orthorhombic ordered Zn$_{0.25}$Hg$_{0.75}$S [Amm2, no. 38] by N12 -> computed band gap 0.2 eV
monoclinic Y$_{2}$InCu$_{3}$O$_{6}$ [C2/m, no. 12] by r²SCAN -> average nearest-neighbor distance around Y (CN = 6) 2.281 Å, average nearest-neighbor distance around In (CN = 6) 2.198 Å
orthorhombic V$_{2}$CuGa [Pmmm, no. 47] by PBEsol -> electrical resistivity at 300 K 22 micro-ohm cm
rhombohedral ordered Sr$_{0.5}$Ca$_{0.5}$O [R$\bar{3}$m, no. 166] by rigid-ion Morse (force field) (remark: without LO-TO splitting) -> maximum zone-center phonon frequency (no LO-TO splitting) 509 cm-1
hexagonal Sc$_{3}$AgAl$_{3}$Ge$_{2}$ [P$\bar{6}$2m, no. 189] by PBEsol -> electrical resistivity at 300 K 58 micro-ohm cm
Ag2HgGeS4 [I-42m] by r²SCAN -> average volume per atom 23 A^3/atom
monoclinic Al$_{2}$B$_{4}$As$_{3}$P$_{3}$ [Cm, no. 8] by PET-OMat-S (machine-learned potential) -> average volume per atom 16 A^3/atom
L10 TaIr by HSE12s -> average volume per atom 16 A^3/atom; vs measured: TaIr (Pmma): volume 15.47 Å³/atom (diffraction)
Na2TlNbO4 [I-42m], -3% biaxial strain in the (001) plane by GAM -> static k value 15
La2Pb2SO3Cl2 [Pm] by SevenNet-0+D3(BJ) (machine-learned potential) -> bulk modulus B$_{0}$ 41 GPa
monoclinic SrCaSc$_{2}$P$_{2}$O$_{2}$ [Pm, no. 6] by r²SCAN -> cell length a 6.032 Å, b-axis lattice constant 4.414 Å, unit-cell parameter c 6.802 Å, ρ 2.857 g cm⁻³, mean nearest-neighbour distance 2.252 Å, interaxial angle β in the conventional cell 90.90 °
hexagonal HfZrSnN [P$\bar{6}$m2, no. 187] by r²SCAN -> phonon-induced electrical resistivity parallel to the basal plane at 300 K 15.61 micro-ohm cm, c-axis resistivity due to electron-phonon scattering at 300 K 53.88 micro-ohm cm, electron-phonon coupling parameter 0.573, mean free path l$_{e}$ of conduction electrons at 300 K 6.268 nm
rhombohedral NbInO$_{2}$ [R$\bar{3}$m, no. 166] by MACE-MPA-0 (machine-learned potential) -> elastic stiffness c44 31.85 GPa, Voigt-Reuss-Hill Poisson ratio ν$_{VRH}$ 0.337, aggregate compressional wave velocity V$_{P}$ 5.011 km/s, polycrystalline shear wave velocity 2.485 km/s, Θ$_{D}$ (elastic) 340.3 K
Nb2V3Zn [Amm2] by HSE06 -> computed band gap 0.0 eV
tetragonal AgCr$_{2}$BiBr$_{8}$ [I422, no. 97] by EV93 (remark: not the ground state) -> electron effective mass 3.06 m₀
orthorhombic HfZr$_{2}$Co$_{3}$Zn$_{3}$In$_{3}$ [Imm2, no. 44] by r²SCAN -> ρ 9.299 g cm⁻³, mean nearest-neighbour distance 2.736 Å, cell length a 4.494 Å, b-axis lattice constant 13.48 Å, unit-cell parameter c 6.356 Å, average nearest-neighbor distance around Zr (CN = 8) 2.764 Å
tetragonal MgO [I4/m, no. 87] by DD-RSH-CAM -> computed smallest valence-to-conduction band gap at the same k-point 7.421 eV; vs measured: MgO (Fm-3m): band gap 7.7 eV (approximate)
orthorhombic ordered CaTe$_{0.2}$Se$_{0.8}$ [Immm, no. 71] by LMBJ (remark: doubtful) -> electron effective mass 0.46 m₀
Hg3ZnSeSTe2 [Amm2] by r2SCAN+D3(BJ)-ATM -> average volume per atom 29 A^3/atom
monoclinic Al$_{5}$NAs$_{3}$Sb [Cm, no. 8] by LAK (remark: doubtful: it includes the strain energy of another functional's geometry) -> formation energy per atom -0.5 eV/atom
Rb2Sb2STe2Se [P1] by r²SCAN -> ⟨ε$_{∞}$⟩ 6.038, long-wavelength index of refraction (isotropic average) 2.457
monoclinic Ba$_{3}$Rh$_{6}$Zn$_{2}$Cd [C2/m, no. 12] by HSE06 -> computed band gap 0.0 eV
trigonal NbMo$_{3}$S$_{2}$Se$_{6}$ [P3m1, no. 156] by vdW-DF-cx+SOC -> computed band gap 0.0 eV
tetragonal GaAlNAs [P$\bar{4}$m2, no. 115] by vdW-DF3-opt1 -> average volume per atom 16 A^3/atom